DFT results

A nanosheet of Se6 Sn1 Te2 W3 was studied in DFT-PBEsol (remark: doubtful), where its electron affinity equals 4.50 eV.
trigonal cadmium manganese telluride CdMn₂Te₃ (P3m1) was studied in MACE-MPA-0 (machine-learned potential), where its Voigt–Reuss–Hill shear modulus equals 12.34 GPa, its Hill Young's modulus EH equals 33.67 GPa, its Poisson's ratio νH in the Hill approximation equals 0.364, its longitudinal sound velocity vl (polycrystalline) equals 3.001 km s⁻¹, its polycrystalline shear wave velocity equals 1.388 km s⁻¹ and its Debye temperature ΘD from the average sound velocity equals 156.8 K.
trigonal ordered Ta₀.₅Nb₁.₅Mo (P3̄m1) (+1.5% shear strain between [0001] and [1-100]) was studied in DFT-PBEsol, where its average nearest-neighbor distance equals 2.753 Å, its smallest first-neighbour distance of niobium equals 2.747 Å and its longest center-to-vertex distance in the Nb coordination polyhedron equals 2.817 Å.
trigonal Cd3 Se2 Te1 (P3m1) (+3% biaxial strain in the (0001) plane) was studied in GW (G₀W₀@PBE), where its calculated electronic band gap equals 0.66 eV.
monoclinic nickel chromium vanadium oxide Ni₂CrVO₆ (P2₁/m) was studied in DFT-r2SCAN, where its maximum site-projected spin moment equals 2.770 μ_B.
cubic GaP was studied in DFT-r2SCAN, where its mean atomic volume equals 20.3 Å3/atom. In the lab, it shows a volume of 20.24 Å³/atom (diffraction).
rhombohedral ordered Sc₀.₈In₀.₂N (R3̄m) was studied in PET-MAD-S 1.6 (machine-learned potential), where its bulk modulus K equals 197 GPa.
Within MACE-MPA-0 (machine-learned potential), tetragonal As1 Bi1 Ca2 K2 (P4mm) is found to have a Voigt–Reuss–Hill shear modulus of 12.22 GPa, a Hill Young's modulus EH of 31.19 GPa, an elastic stiffness coefficient c11 of 44.09 GPa, an elastic stiffness coefficient c12 of 9.35 GPa, an elastic stiffness coefficient c13 of 16.21 GPa and an elastic stiffness coefficient c33 of 37.17 GPa.
Within PBE+D3(BJ), ZrCl3 (P63/mcm) is found to have a heat of formation of -1.86 eV/atom. As measured, ZrCl3 (phase not stated) has a formation enthalpy of -179 kcal/mol (single crystal, 298.15 K).
Within DFT-PBE, orthorhombic gallium scandium nitride GaSc₂N₃ (Immm) is found to have a mean atomic volume of 11.0 Å3/atom.
Al3NPAs (P3m1) was studied in DFT-HSE06, where its calculated electronic band gap equals 0.00 eV.
Within DFT-PBEsol, ThCr2B6 (Immm) is found to have a mean atomic volume of 9.3 Å3/atom. Experiment gives it a volume of 9.67 Å³/atom (diffraction).
Within PET-MAD-S 1.6 (machine-learned potential), Ga6AlAs6Sb (Cm) (at 1 GPa) is found to have a mean atomic volume of 23.3 Å3/atom.
Within LAK, a nanosheet of Ge3 O9 Sb2 (+1.5% uniaxial strain in its plane, at right angles to a shortest lattice vector, other dimensions held) is found to have an ionization potential (IP) of 6.67 eV.
corundum V₂O₃ (R3̄c) was studied in DFT-HSE06, where its magnetization M equals 0.80 μB/atom.
Within DFT-PBE, rhombohedral ordered Sr₀.₅Ca₀.₅S₀.₅Te₀.₅ (R3m) (-1% uniaxial strain along [0001]) is found to have a strain energy per atom of 0.610 meV atom⁻¹ and a uniaxial tensile stress (negative in compression) of -0.556 GPa.
Within non-SCC DFTB (tight binding), α-quartz SiO2 (P3121) (-1% biaxial strain in the (0001) plane) is found to have a strain energy per atom of 0.583 meV atom⁻¹ and a mean in-plane stress (negative in compression) of -0.784 GPa.
tetragonal Al2 Ga1 N4 Sb1 (P4̄2m) was studied in PET-OMAD-S (machine-learned potential) (remark: without LO-TO splitting), where its maximum zone-center phonon frequency (no LO-TO splitting) equals 576 cm^-1.
hexagonal intermetallic NdFeNi₄ (P6̄m2) was studied in DFT-PBEsol, where its magnetization M equals 1.10 μB/atom. As measured, NdFeNi4 (alloy, P6/mmm) has a saturation moment per atom of 1.217 μB (4.2 K, magnetization).
tetragonal intermetallic MnCo₆Pt (P4/mmm) (-1% uniaxial strain along [110]) was studied in DFT-PBEsol (remark: doubtful), where its average Poisson strain equals 0.243 %.
Within PW91, orthorhombic indium gallium aluminum phosphide InGaAlP₃ (C222₁) (remark: doubtful) is found to have an effective mass of electrons of 0.45 m_0.
Within HSE06@PBE, anti-Ruddlesden-Popper Sr₄P₂O (I4/mmm) is found to have a calculated electronic band gap of 2.07 eV.
hexagonal intermetallic AgCuAl₂ (P6̄m2) (-0.5% biaxial strain in the (0001) plane) was studied in EAM (force field) (remark: doubtful: it relaxed to a cell whose proportions differ from the given one's by over 8%), where its wavenumber of the lowest-lying optical phonon at the Brillouin zone centre (negative if imaginary) equals 54.84 cm^-1.
Within DFT (LDA), cubic PbZrO3 (Pm-3m) (started as Pm-3m) is found to have a calculated lowest direct bandgap of 2.349 eV.
Within DFT-PBEsol, α-Si3N4 (P31c) (remark: doubtful) is found to have a hole conductivity effective mass (directional harmonic mean) of 1.372 m_0.
Within PET-OMAD-S (machine-learned potential), monoclinic thallium titanium sulfide TlTi₅S₈ (C2/m) (+2.4% biaxial strain in the (001) plane, other dimensions held) is found to have a strain energy per atom of 9.533 meV atom⁻¹ and a mean in-plane stress (negative in compression) of 3.362 GPa.
Within DFT-PBEsol, W3Re (Immm) is found to have a longest center-to-vertex distance in the Re coordination polyhedron of 2.736 Å.
Within PBEsol+D3(BJ), tetragonal intermetallic Au₂Mg (I4/mmm) is found to have a N(E) within ~0.2 eV of EF of 0.299 states/eV per atom and a ⟨vF⟩ of 11.32 10⁵ m/s.
Within LAK, HfZrO4 (P-4m2) (+3% biaxial strain in the (100) plane, other dimensions held) is found to have a strain energy per atom of 20.03 meV atom⁻¹ and a mean in-plane stress (negative in compression) of 9.245 GPa.
tetragonal F1 K1 Mn4 O5 (P4̄m2) was studied in PBE+U, where its mean atomic volume equals 12.7 Å3/atom.
Within DFT-PBEsol, hexagonal Ag2 S6 Te1 V3 (P6̄2m) (-1.2% uniaxial strain along [1-100]) is found to have a mean atomic volume of 16.8 Å3/atom. Measurements on unstrained Ag2 S6 Te1 V3 (P-62m) find a volume of 17.74 Å³/atom (293 K, diffraction).
hexagonal intermetallic SrYMg₄ (P6₃mc) (on the lattice of SrCaMg4) was studied in DFT-PBEsol (remark: doubtful), where its N(E) within ~0.4 eV of EF equals 0.948 states/eV per atom.